First-principles data

C40 niobium disilicide (0001) surface (space group P6222), slab thickness = 8.8 Å by LDA → work function 4.24 eV [lab value: NbSi2 (P6222): work function = 4.19 eV (298 K)]
HfTe2 (hafnium ditelluride) (space group P-3m1), bismuth replacing hafnium, substituted fraction x = 1/9 by PET-OMAD-S (machine-learned potential) (remark: doubtful: it includes the strain energy of another functional's geometry) → substitution energy 2.52 eV
MoReS6W, 2D sheet by LDA (remark: doubtful: it includes the strain energy of another functional's geometry) → energy of mixing from WMo2S6 and WRe2S6 as such sheets 2.413 meV/atom
O4SnTi (100) surface (space group I-4m2), slab thickness = 7.6 Å by PBE → ionization potential 7.04 eV
ordered WS1.2Se0.8 (space group Cm) by PET-OMAD-S+D3(BJ) (machine-learned potential) → lowest optical phonon at the zone centre (negative if imaginary) 55.78 cm⁻¹
LiMg2Sn (010) surface (space group Cm), slab thickness = 8.3 Å by PBE → work function 3.58 eV
MoWO6 (space group P4mm) by PBEsol (remark: doubtful: the cell and its end members may not have kept one structure) → energy of mixing from WO3 and MoO3 in the P4/nmm structure 3.933 meV/atom
epsilon-iron monosilicide, neutral missing silicon atom, in the iron-rich limit, using a cell of 32 atoms by PBEsol → defect formation energy 2.08 eV
PbC2O4 (space group P-1) by HSE06@PBE → calculated widest gap near the Fermi level 4.102 eV, calculated gap between filled and empty levels 4.102 eV
CNV2 (110) surface (space group P4/mmm), slab thickness = 6.2 Å by r²SCAN → density of states within about 0.2 eV of the Fermi level 0.870 states/eV per atom
orthorhombic iron ditelluride (001) surface, slab thickness = 7.7 Å by r²SCAN (remark: doubtful: it includes the strain energy of another functional's geometry) → surface energy 1.06 J/m²
AlAs3GaIn (space group P3m1) by r²SCAN → lattice constant a 4.110 Å, lattice constant c 10.11 Å, density 4.901 g/cm³, mean distance to the nearest neighbour 2.482 Å, shortest distance between two atoms 2.442 Å
Y2O3 (yttria) (space group R-3c), (0001) surface, slab thickness = 10.0 Å by LDA → electron affinity 1.37 eV [lab value: Y2O3 (Ia-3): electron affinity = 1.84 eV]
InGaZnO4 (IGZO) (space group R3m), (11-20) surface, slab thickness = 8.2 Å by HSE06+D3(BJ) → calculated smallest direct gap 3.193 eV [lab value: bulk InGaZnO4 (R-3m): band gap = 3.27 eV (powder, optical gap)]
ordered In0.5Ga0.5Se (space group R3m) by PET-MAD-S 1.6+D3(BJ) (machine-learned potential) → energy of formation -0.65 eV per atom
NRuTa (space group P4/nmm), neutral missing ruthenium atom, relative to the pure elements, supercell of 24 atoms by PET-OMAD-S (machine-learned potential) → defect formation energy 1.23 eV
ordered MnP0.5As0.5 (010) surface (space group Pmc21), slab thickness = 5.9 Å by AM05 → work function 3.39 eV
ordered Hg0.5Zn0.5S (11-20) surface (space group P3m1), slab thickness = 3.9 Å by PBEsol → electron affinity 3.86 eV
TiMo2TaS8 (space group Pmm2), neutral S vacancy (next to 2 Mo and 1 Ti), 24-atom cell, from the pure elements by PBE+D3(BJ) → defect formation energy 2.61 eV
GeTe (germanium telluride), 2D sheet by SCAN → calculated band gap 0.89 eV
BiS3Sb3Te3 (space group Cm), 2D sheet, layer count 1 by PET-OMat-S+D3(BJ) (machine-learned potential) → cleavage energy 0.40 J/m²
ordered Zr0.5Ti0.5O2 (space group Pmn21) by PBEsol → calculated smallest direct gap 3.270 eV [lab value: Zr0.5Ti0.5O2 (alloy, Pbcn): band gap = 3.65 eV (diffuse reflectance at room temperature)]
ordered Hf0.5Zr0.5O2 (001) surface (space group P21/c), slab thickness = 10.7 Å by PBE (remark: doubtful: it includes the strain energy of another functional's geometry) → surface energy 1.32 J/m²
Na6PbO5 (space group I4mm), (100) surface, 11.7 Å film by PBE → ionization potential 3.64 eV